Simulation summary

formula, symmetry, case, method, remark, result, expt.
PbSnPSb, R3m, -, AM05+SOC, doubtful: it includes the strain energy of another functional's geometry, heat of formation 0.2 eV per atom, -
SbGaPAs, R3m, -, DFT-PBEsol, -, heat of formation 0.1 eV per atom, -
high tridymite (silicon dioxide), -, -1.6% isotropic strain within the (10-10) plane, DFT-r2SCAN, -, c-axis length 8.405 Å; mass density 2.001 g/cc; average distance from each atom to its closest neighbor 1.592 Å; shortest bond length from O to its first coordination sphere 1.589 Å; longest O–X distance (X = first-shell neighbor) 1.601 Å; strain along the (10-10) plane normal 1.562 %, "unstrained SiO2 (high tridymite, P63/mmc): density 2.2 g/cm³ (given as specific gravity); unstrained SiO2 (high-tridymite, hexagonal, P63/mmc): a = 5.03, c = 8.22 Å"
Hf3Si3N8, R3, -, PET-OMAD-S (machine-learned potential), -, bulk elastic modulus 153 GPa, -
Hf5Al2C3, R-3m, at a pressure of 12 GPa, DFT (LDA), -, D(E) averaged from about 0.2 eV below to about 0.2 eV above E_F 0.279 states/eV per atom, -
WMoN2, P3m1, under +1.8% shear between [11-20] and [1-100], DFT-PBE, -, D(E) averaged from about 0.2 eV below to about 0.2 eV above E_F 0.351 states/eV per atom; strain-induced change in total energy 2.211 meV per atom; σ_shear 3.851 GPa, -
cubic hafnia, Fm-3m, at a pressure of 3 GPa, SevenNet-l3i5 (machine-learned potential), -, atomic volume 11 Å³/atom, HfO2 (Fm-3m) at ambient pressure: volume 11.15 Å³/atom (diffraction)
BiTaO2Se2, Cmmm, -, BLYP, -, D(E) averaged from about 0.2 eV below to about 0.2 eV above E_F 0.370 states/eV per atom, -
quicklime, -, -, DFT-PBE, -, Hill-averaged Poisson ratio 0.215; aggregate compressional wave velocity V_P 7.889 km s⁻¹; polycrystalline shear wave velocity 4.750 km s⁻¹; elastic-constant Debye temperature T_D 646.4 K, "Poisson's ratio 0.218 (rock salt, single crystal, 298 K, Hill average from single-crystal constants, ultrasonic pulse), longitudinal speed of sound 8.15 km/s (rock salt, polycrystal), transverse speed of sound 4.92 km/s (298 K), Debye temperature 654 K (lime, from elastic constants)"
Sn2GeSiO8, Pm, +0.5% biaxial strain in the (001) plane, GW (G0W0 from PBE), -, calculated band gap 2.7 eV, -
Ba3ZnP2Se, P4/mmm, -, DFT-PBE, -, heat of formation -1.2 eV per atom, -
Cd6S3SeTe2, P3m1, +4.5% biaxial strain in the (0001) plane, DFT-PBE, -, a 4.584 Å; c-axis length 20.73 Å; mass density 4.862 g/cc; average distance from each atom to its closest neighbor 2.661 Å; shortest bond length from Cd to its first coordination sphere 2.567 Å; longest Cd–X distance (X = first-shell neighbor) 2.881 Å, -
HfVN2, P-6m2, -1.2% isotropic strain within the (0001) plane, DFT (LDA), -, atomic volume 10 Å³/atom, -
Ba2TaSnO6, P4/mmm, -, DFT (LDA), -, atomic volume 14 Å³/atom, -
Ga4P2AsSb, Pmm2, -, SevenNet-l3i5 (machine-learned potential), -, lowest q = 0 optical phonon frequency ν_opt (minus sign if imaginary) 60.34 cm-1, -
W3Mo2Si10, C2/m, -, PET-OMAD-S (machine-learned potential), -, atomic volume 13 Å³/atom, -